Ti4Pd4Cu4Ga2AlIn (I-42m) / LDA / DOS near EF (about ±0.4 eV): 0.489 states/eV per atom
CrRu8 (I4/mmm) / HSE / average volume per atom: 13.1 Å³/atom
CBrN (Pmmn), -0.8% biaxial strain in the (010) plane / HSE06+D3 / average volume per atom: 23.7 Å³/atom
WFeIr2 (P4/mmm) / GGA-PBEsol / calculated band gap Eg: 0.00 eV
pre-perovskite lead titanate, -3.6% uniaxial strain along [001] / r²SCAN / a-axis length: 12.69 angstrom / cell length c: 3.654 angstrom / calculated density: 6.842 g cm⁻³ / mean nearest-neighbor separation: 1.913 angstrom / shortest Pb–neighbor distance in the first coordination shell: 2.247 angstrom / longest Pb–neighbour distance in the first coordination sphere: 2.572 angstrom [experiment: unstrained PbTiO3 (I4/m): a = 12.385, c = 3.82 Å (293 K, synchrotron powder diffraction); unstrained PbTiO3 (P4mm): density 7.9 g/cm³ (single crystal)]
TiPdGeSi (Pmn21) / LDA / DOS near EF (about ±0.2 eV): 0.359 states/eV per atom
CoRuAg16 (C2/m) / HSE12s / net magnetic moment μ: 0.22 μ_B/atom
ordered TiCl1.5Br1.5 (Amm2) / r²SCAN+D3(BJ) / calculated lowest direct bandgap: 0.439 eV